Tl₂FeF₈ (space group #14) / PBE+U / net spin moment 0.4 μ_B/atom
ordered W₀.₅Mo₀.₅S₂, 2D slab / SCAN / calculated smallest direct gap 1.802 eV
Al₃AsSb₂ (space group #9) / GGA-PBEsol / E_f -0.2 eV/atom
LiZnPO4 (space group I-4) / GGA-PBE / calculated band-gap energy 4.3 eV
AlGaIn₄P₆ (space group #8) / r2SCAN+D3(BJ) / E_f -0.4 eV/atom
ordered SnSi₂.₅Ge₂.₅C (space group #160), -2% axial strain in the [0001] direction / GGA-PBE / calculated band-gap energy 0.0 eV
Ni₂CoSi₆ (space group #139), ε_biax = +0.5% in the (110) plane / SevenNet-l3i5 (machine-learned potential) / energy relative to the unstrained structure 0.200 meV per atom / mean in-plane normal stress in the tension-positive convention 0.493 GPa
ordered Zr₀.₂₅Hf₀.₅Ti₀.₂₅S₂ (space group #21), +2% axial strain in the [001] direction / DFT-LDA / energy relative to the unstrained structure 2.448 meV per atom / uniaxial normal stress (compression negative) 1.918 GPa
RuSi₂ (space group #225) / r²SCAN / DOS near E_F (about ±0.2 eV) 0.695 states/eV per atom / Fermi velocity averaged over the Fermi surface 6.008 10⁵ m/s
cotunnite (PbCl2) (space group Pnma), +1.5% biaxial strain in the (010) plane / DFT-LDA (remark: doubtful) / average electron effective mass 0.87 m_0
PbSnTe2 (space group R-3m) / GGA-PBE (remark: without LO-TO splitting) / highest phonon wavenumber at q = 0 (without LO–TO splitting) 104 cm⁻¹ [expt.: Pb0.5Sn0.5Te (alloy, cubic rocksalt, Fm-3m): highest zone-centre phonon = 29.04 cm⁻¹ (5 K, inelastic neutron scattering)]
MnFe2Ni9 (space group P4/mmm), -1.5% biaxial strain in the (110) plane / GGA-PBEsol / length of lattice vector a 3.490 Å / c lattice constant 10.32 Å / crystal density 9.183 g/cm3 / average nearest-neighbor distance 2.432 Å / shortest Fe–X distance (X in the first shell) 2.430 Å / first-shell Fe bond distance (max.) 2.500 Å